First-principles data

HgFeAl4Se8 (F-43m), +1.5% biaxial strain in the (001) plane by GGA-PBEsol => largest on-site spin moment 3.244 Bohr magnetons, E(ε) − E(0) 2.209 meV/atom, avg. in-plane stress (+ = tension) 1.098 GPa
cubic sodium molybdate, uniaxially strained by +1% along [001] by WC => theoretical bandgap 4.45 eV [measured: unstrained Na2MoO4 (Fd-3m): optical gap 4.57 eV (absorption edge from [F(R)hv]^2 plot, UV-Vis diffuse reflectance)]
GaB₃P₄ (No. 215) by PBE0 => theoretical bandgap 1.96 eV
NaScSe2O6 (Pnma) by HSE => theoretical bandgap 5.36 eV [measured: optical gap 5.5 eV (298 K, UV-vis diffuse reflectance)]
MgCdGe2P4 (I-4), +2.4% biaxial strain in the (001) plane, other dimensions held by GGA-PBEsol => me* 0.10 m₀
calcium tin zinc oxide (CaSn₂ZnO₄) (No. 107) by PBE+D3(BJ) => volume per atom 17.6 Å3/atom
GeV₃C₃Sn (No. 25), at 6 gigapascals by GGA-PBEsol => volume per atom 13.7 Å3/atom
lead tin zinc telluride (Pb₃Sn₂ZnTe₆) (No. 99) by PET-MAD-S 1.6 (machine-learned potential) => E_f -0.36 eV per atom
HfSnSi₂O₈ (No. 119) by GGA-PBE => me* 0.41 m₀
strontium gallium aluminum silicide (SrGaAl₂Si) (No. 164) by GGA-PBE (remark: without LO-TO splitting) => highest Γ-point phonon frequency 346 cm-1
VZrS2Se2 (P-3m1), +3% biaxial strain in the (0001) plane by LAK => average DOS within approximately ±0.2 eV of the Fermi level 0.510 states/eV per atom, spin polarization near the Fermi level 80.06 %, largest on-site spin moment 1.439 Bohr magnetons
RuNiGeSi (No. 31), uniaxially strained by -1% along [100] by MACE-MPA-0 (machine-learned potential) => volume per atom 13.7 Å3/atom
CoPtPAs (No. 25) by MACE-MPA-0 (machine-learned potential) => lowest optical-branch frequency at the BZ center (negative for an imaginary mode) -60.55 cm-1
calcium tin zirconium oxide (Ca₂SnZrO₆) (No. 225), at 5 gigapascals by GGA-PBEsol => lowest optical-branch frequency at the BZ center (negative for an imaginary mode) -245.8 cm-1
vanadium niobium carbide (VNbC₂) (No. 187) by WC => net spin moment 0.14 μB per atom
ScGe₂SbTe₅ (No. 156) by rev-vdW-DF2 => E_f -0.42 eV per atom
Fe2GeSi (P-6m2) by LDA => net spin moment 0.52 μB per atom [measured: FeSi0.5Ge0.5 (alloy, cubic FeSi type, P213): saturation moment per atom 0.1 μB (polycrystal, 5 K, spontaneous moment, SQUID magnetometry)]
barium zirconium lead oxide (Ba₂ZrPbO₆) (No. 123) by LDA => volume per atom 14.8 Å3/atom
Co₂Ni₂GeSi₃ (No. 6) by GFN1-xTB (tight binding) => B0 125 GPa
lithium magnesium gallium oxide (LiMg₆GaO₈) (No. 123), uniaxially strained by +2% along [110] by GGA-PBE => E(ε) − E(0) 2.906 meV/atom, axial stress under uniaxial loading (tensile positive) 5.082 GPa
Fe2PtNi (P3m1) by PET-OMat-S (machine-learned potential) => E_f 0.01 eV per atom
ScAuZn (Cmcm), on the lattice of ScPdZn by r2SCAN+rVV10 => average DOS within approximately ±0.2 eV of the Fermi level 0.389 states/eV per atom
Li4Ag2ZnSn (R3m) by GGA-PBEsol => crystal density 5.557 g cm⁻³, mean nearest-neighbour (NN) spacing 2.697 Å, lattice parameter along the a axis 4.488 Å, lattice constant c 21.97 Å, mean bond length between the Sn site and its 8 nearest neighbours 2.792 Å
GaP (gallium(III) phosphide) by GGA-PBEsol (remark: without LO-TO splitting) => highest Γ-point phonon frequency 357 cm-1 [measured: highest zone-centre phonon 367.3 cm⁻¹ (zinc blende, 300 K, Raman scattering)]